DFT results

Within PET-OMAD-S (machine-learned potential), TiWRu2 (P4/mmm) (-1.5% biaxial strain in the (001) plane) is found to have a mean atomic volume of 14.1 Å^3/atom. When unstrained BaVSe3 (P63/mmc) is measured, the volume is 24.87 Å³/atom (diffraction). Within MACE-MPA-0 (machine-learned potential), hexagonal BaVSe₃ (P6₃/mmc, #194) (biaxially strained by -1.5% in the (0001) plane) is found to have a mean atomic volume of 24.4 Å^3/atom. In experiments on BaZrO3 (Pm-3m), the volume is 14.73 Å³/atom (diffraction). cubic BZO (Pm3̄m, #221) was studied in r2SCAN meta-GGA, where its mean atomic volume equals 14.9 Å^3/atom. Within rev-vdW-DF2, trigonal TiSnSe₄ (P3̄m1, #164) (remark: doubtful) is found to have a density of states within about 0.2 eV of the Fermi energy of 0.206 states/eV per atom.